First-principles data

GFN1-xTB (tight binding) gives Pb6SnSe7 in I4/mmm, #139 (uniaxial strain ε = +2% along [001]) an E_strain of 7.467 meV atom⁻¹ and a tension-positive uniaxial stress of 4.157 GPa. DFT (r2SCAN) gives W4MoC5 in Cm (-3% uniaxial strain along [010]) a d_max from W to its first coordination shell of 2.210 Å and an average transverse strain of 0.629 %. DFT (PBE) gives CSi3 in P-4m2 a volume per atom of 15 Å³/atom. DFT (PBE) gives Cu2InGaSe4 in I-4, #82 (biaxial ε∥ = +0.75%, (110) plane) a c of 11.66 Å, a ρ of 5.355 g/cm3, an average nearest-neighbor distance ⟨dNN⟩ of 2.478 Å, a minimum first-shell distance around Se of 2.445 Å, a d_max from Se to its first coordination shell of 2.651 Å and a strain perpendicular to the (110) plane of -0.597 %. PET-OMat-S (machine-learned potential) predicts that Cd3Ag2Cu7 in P-4m2, #115 has a compression modulus of 101 GPa. DFT (PBEsol) gives MgZnO2 in P3m1 (+1.5% biaxial strain in the (0001) plane) an E_strain of 2.454 meV atom⁻¹ and a mean in-plane stress σ∥ (positive = tensile) of 1.958 GPa. PET-MAD-S 1.6 (machine-learned potential) gives ordered Ta0.5Nb0.5N in P-6, #174 a G_VRH of 167.1 GPa, a Young's modulus (Voigt–Reuss–Hill average) of 414.2 GPa, a second-order elastic constant C11 of 466.9 GPa, a second-order elastic constant C12 of 205.8 GPa, a second-order elastic constant C13 of 115.0 GPa and a second-order elastic constant C33 of 583.7 GPa. DFT (r2SCAN) gives ScZnAlO4 in R3m, #160 (biaxial ε∥ = -1%, (0001) plane) a calculated minimum direct energy gap of 3.843 eV. SevenNet-0 (machine-learned potential) predicts that InSc3O6 in Pm, #6 (remark: without LO-TO splitting) has a top zone-centre optical mode of 656 cm^-1. AM05 predicts that MgIn2Te4 in I-4 has a formation enthalpy of -0.5 eV atom⁻¹. DFT (LDA) gives LaZn in Pm-3m, #221 (with the lattice vectors of YZn) a mean density of states in a window of roughly ±0.2 eV centred on EF of 0.930 states/eV per atom and an average Fermi velocity of 4.981 10⁵ m/s. In the lab, unstrained CdTeMoO6 (tetragonal, P-421m) shows a band gap of 3.59 eV. HSE06@PBE gives CdTeMoO6 in P-421m, #113 (biaxial ε∥ = -1.2%, (001) plane) a calculated bandgap energy of 4.5 eV. PET-OMat-S (machine-learned potential) gives Ni4GeS8 in F-43m, #216 a second-order elastic constant C44 of 28.31 GPa, a VRH Poisson's ratio of 0.357, a longitudinal wave velocity of the polycrystalline aggregate of 4.518 km s⁻¹, a S-wave velocity of the polycrystalline material of 2.131 km s⁻¹ and a Debye temperature from elastic constants of 274.7 K. DFT (PBEsol) predicts that a sheet of lead selenide has an a of 4.324 Å, an average nearest-neighbor distance ⟨dNN⟩ of 2.790 Å and a thickness between the outermost atoms of 2.836 Å. AM05 gives MnFeBi in P-62m, #189 a mean density of states in a window of roughly ±0.2 eV centred on EF of 0.974 states/eV per atom, a spin polarization P close to the Fermi level of -53.80 % and a largest atomic spin magnetic moment of 3.570 μB. PBE+D3(BJ) gives Sc2Sb2S3Te3 in Cm, #8 a hole eff. mass (directional harmonic avg.) of 0.414 m₀. LAK gives a sheet of germanium selenide (-0.8% in-plane uniaxial strain perpendicular to the shortest lattice vector) (remark: doubtful) a hole eff. mass (directional harmonic avg.) of 1.549 m₀. hybrid DFT (HSE06) predicts that Hg3ZnCdSeTe4 in Cm, #8 (biaxial ε∥ = +2.4%, (010) plane) has a calculated bandgap energy of 0.2 eV. hybrid DFT (HSE06) gives Ge2Sc2Te5 in P-3m1, #164 a calculated minimum direct energy gap of 1.064 eV. DFT (LDA) gives TaNbCr2Al2C2 in P3m1, #156 a formation enthalpy of -0.3 eV atom⁻¹. When Mn2P (P-62m) is measured, the volume is 12.26 Å³/atom (diffraction). SevenNet-0 (machine-learned potential) gives dimanganese phosphide in P-62m, #189 a volume per atom of 12 Å³/atom. DFT (PBE) predicts that Ca6TbFe4Sb13 in P4/m, #83 has an a of 11.37 Å and a c of 4.570 Å. rev-vdW-DF2 predicts that ordered W0.25Mo0.75Se2 in P-6m2, #187 (with the lattice vectors of WMo3S8) has a calculated bandgap energy of 0.5 eV. DFT (PBE) predicts that RuNbO4 in Cmmm, #65 has a volume per atom of 11 Å³/atom. PET-OMat-S (machine-learned potential) predicts that Ti2Nb3VN6 in P3m1, #156 has a volume per atom of 10 Å³/atom. DFT (PBE) gives VMoNbO6 in Cm, #8 a volume per atom of 12 Å³/atom. SevenNet-l3i5 (machine-learned potential) gives CoCu2Ni in Cm, #8 a volume per atom of 11 Å³/atom. GW (G0W0@PBE) predicts that HfSnS4 in P3m1 (+0.75% shear strain between [1-100] and [11-20]) has a calculated minimum direct energy gap of 2.607 eV. revPBE gives a sheet of BiSbSe3 an electron affinity of 4.8 eV. GLLB-SC gives Tl2Ga2SeTe3 in Fmm2, #42 (uniaxial strain ε = +0.75% along [100]) a calculated minimum direct energy gap of 0.919 eV. DFT (PBEsol) predicts that Pb3Sn2O7 in I4/mmm, #139 has a calculated bandgap energy of 1.9 eV. DFT (LDA) predicts that Zr4GeBi7 in Pm has a mean density of states in a window of roughly ±0.4 eV centred on EF of 0.394 states/eV per atom.